Calculated properties

- monoclinic Nb$_2$TiZnO$_8$ [P2]: r2SCAN total magnetic moment per atom 0.00 μB per atom
- (1 0 2)-oriented tetragonal NdLiSb$_2$ surface [P4/nmm]: r2SCAN work function φ 3.85 eV
- rhombohedral BiFeO3 [R3c], temperature: 300: Boltzmann equation in PBEsol (remark: without scattering by spins) average lattice thermal conductivity at room temperature from the Boltzmann transport equation (PBEsol) 3.91 W/m-K, lattice thermal conductivity along the least conductive direction at room temperature (BTE, PBEsol) 3.85 W/m-K, lattice thermal conductivity anisotropy κ$_{max}$/κ$_{min}$ at room temperature (PBEsol, BTE) 1.03 [experimental value: thermal conductivity 2.17 W/(m K) (295 K, optothermal Raman thermometry)]
- BaZnPF [P4/nmm]: r2SCAN elastic shear modulus 34 GPa, elastic modulus 86 GPa
- (1 0 $\bar{1}$)-oriented monoclinic InSr$_2$Ge surface [P2$_1$/m]: r²SCAN+rVV10 work function φ 2.57 eV
- cubic perovskite NbSrO$_3$: r2SCAN plasma energy (minimum over polarisation directions) 4.81 eV, E$_p$,mid/E$_p$,max of the three principal plasma energies 1, solar absorptance of a flat surface 34 %, luminous transmittance in daylight (10 nm film) 97 %, plasmonic figure of merit −ε′/ε″ at 633 nm 5.26, optical reflectivity at a wavelength of 633 nm 83 %
- tetragonal Sn$_2$CuLi$_2$ [I4$_1$/amd]: r²SCAN+rVV10 bulk resistivity times mean free path, ρ$_{0λ}$ 16.8 10⁻¹⁶ Ω m², resistivity × electron MFP, best axis 15.6 10⁻¹⁶ Ω m², highest ρλ among the transport axes 19.7 10⁻¹⁶ Ω m², current spin polarisation (positive for majority spin) 0.00 %
- (0 0 1)-oriented tetragonal Ga$_5$Zr$_4$ surface [I4/mmm]: r2SCAN surface energy σ 1.63 J m-2